DFT results

PBE0 gives SrMg2N2 (P-3m1) (-3.6% biaxial strain in the (0001) plane) a computed minimum direct band gap of 3.523 eV.
r²SCAN gives marcasite-type OsP2 (No. 58) (-2% uniaxial deformation along [100]) a wavenumber of the lowest-lying optical phonon at the Brillouin zone centre (negative if imaginary) of 160.4 cm-1.
HSE gives K2PdC2 (No. 164) (+2.4% uniaxial deformation along [0001]) a computed electronic band gap of 2.4 eV. Experiment gives K2PdC2 (P-3m1) an optical gap of 2.55 eV (at the absorption edge's inflection point, at an unstated temperature, by diffuse reflectance, on a powder).
LDA gives Ni3Cd3Se4 (No. 6) a N(E) within ~0.2 eV of E_F of 0.504 states/eV per atom.
TPSS gives Mg5Zn2O7 (C2/m) (remark: doubtful) a harmonic mean of the directional hole effective masses of 1.099 m0.
PET-OMat-S+D3(BJ) (machine-learned potential) gives LaLuTa2O8 (C2) (+2% biaxial strain in the (001) plane) a volume per atom of 13 Å3/atom.
GGA-PBEsol predicts that NaMnVF6 (No. 102) has a N(E) within ~0.4 eV of E_F of 0.458 states/eV per atom, a degree of spin polarisation around E_F of 100 % and a largest local magnetic moment (spin contribution) of 4.110 Bohr magnetons.
PBE+U predicts that AgCr3O2F6 (No. 14) has a volume per atom of 12 Å3/atom.
GGA-PBEsol predicts that FeIr (No. 166) (+1.5% (0001) biaxial strain) has a strain perpendicular to the (0001) plane of -0.701 %.
TPSS gives AgAu2 (No. 71) a N(E) within ~0.2 eV of E_F of 0.257 states/eV per atom and an average Fermi velocity of 12.34 10⁵ m/s.
GGA-PBE predicts that Ga4Al4N7As (No. 6) has a volume per atom of 12 Å3/atom.
GGA-PBE predicts that TlInAsBr (No. 69) (+3% (001) biaxial strain) has a strain energy per atom of 7.321 meV per atom and an average in-plane stress (tensile positive) of 1.226 GPa.